Bi4Sn3Te4 in R-3m; r²SCAN+rVV10; magnetization M: 0.00 μ_B/atom
C14 MgCo2 in P63/mmc, hexagonal; r2SCAN meta-GGA; D_calc: 5.97 g/cm3; decomposition energy (negative if stable): 24 meV/atom; E_coh: 3.70 eV/atom; electronic DOS g(EF): 0.78 per eV per atom
TiAl9 (151) in Cmmm, orthorhombic; r2SCAN meta-GGA; vacuum work function: 4.17 eV
MgMo3Te4I4 in R3m, rhombohedral; r²SCAN+rVV10; bulk modulus B0: 36 GPa
MgNi (101) in P4/mmm, tetragonal, non-spin-polarized; r2SCAN meta-GGA; vacuum work function: 4.09 eV
Pb3MoO6 in C2/c; r²SCAN with the gap of HSE06, with independent particles; k_film(193 nm): 1.30; n_film(193 nm): 2.17
NaAuSn2Cl6 (110) in Pa-3, cubic; r2SCAN meta-GGA; E_surf: 0.16 J/m2
ZrNbBeB3 in P3m1; r2SCAN meta-GGA; magnetization M: 0.00 μ_B/atom
Zn2Ni3O8 in R-3m, rhombohedral; r²SCAN+U; modulus of rigidity: 55 GPa; Young's modulus E: 147 GPa
FeNi2 in P4/mmm, tetragonal; r2SCAN meta-GGA; maximum local moment m_max: 3.16 μ_B; saturation magnetization: 1.57 T; modulus of the electron spin polarization P(EF): 48 %; energy of the lowest non-ferromagnetic order relative to the ferromagnetic state: 41 meV per magnetic atom; vs expt.: FeNi2 (alloy, Fm-3m): saturation moment per atom 1.444 μB (2 K, SQUID)
YRh4Cd in F-43m, cubic, spin-orbit: if heavy; isotropic Eliashberg theory in r²SCAN; superconducting critical temperature Tc from the isotropic Eliashberg equations: 3.3 K
Ba3Dy2Ag2O5Te2 in I4/mmm, tetragonal; r²SCAN+rVV10; formation enthalpy: -2.59 eV/atom
DyAlB4 (041) in Pbam, orthorhombic; r2SCAN meta-GGA; E_surf: 2.01 J/m2
CdAl6SiSb8 in P-42m, tetragonal; a learned potential, at 300 K with vibrations, on a structure that the potential relaxed and DFT didn't; finite-temperature volume V at room temperature (MLIP, vibrations included): 29.17 Å3/atom
LiCuAsP3 in P-1; r²SCAN+rVV10; D_calc: 3.79 g/cm3; decomposition energy (negative if stable): 4 meV/atom; E_coh: 3.54 eV/atom
Si3O6At in C2/m, monoclinic; r²SCAN+rVV10; D_calc: 3.89 g/cm3; decomposition energy (negative if stable): 40 meV/atom
BiZn4Sb7O16 in P1, triclinic; r²SCAN+rVV10; magnetization M: 0.00 μ_B/atom
LaSnF in P4/nmm, tetragonal; r2SCAN meta-GGA; formation enthalpy: -2.19 eV/atom
BaTi2O5 in Cmcm, orthorhombic; r2SCAN meta-GGA; magnetization M: 0.00 μ_B/atom
CsAgSiTe3 in C2/m, monoclinic; r²SCAN+rVV10; D_calc: 4.90 g/cm3; decomposition energy (negative if stable): 50 meV/atom; E_coh: 3.15 eV/atom
InGa2AlBi2Sb2 in R3m, rhombohedral; r2SCAN meta-GGA; volume per atom: 32.1 Å3/atom
ZnGa2SnAs4 in I-4; r²SCAN+rVV10; volume per atom: 23.7 Å3/atom
W3NiZn2C in Fd-3m, cubic; r2SCAN meta-GGA; formation enthalpy: -0.01 eV/atom
tetragonal WO3 (110) in P4/ncc, tetragonal; r²SCAN+U (remark: perhaps lowered by a distortion); E_surf: 0.68 J/m2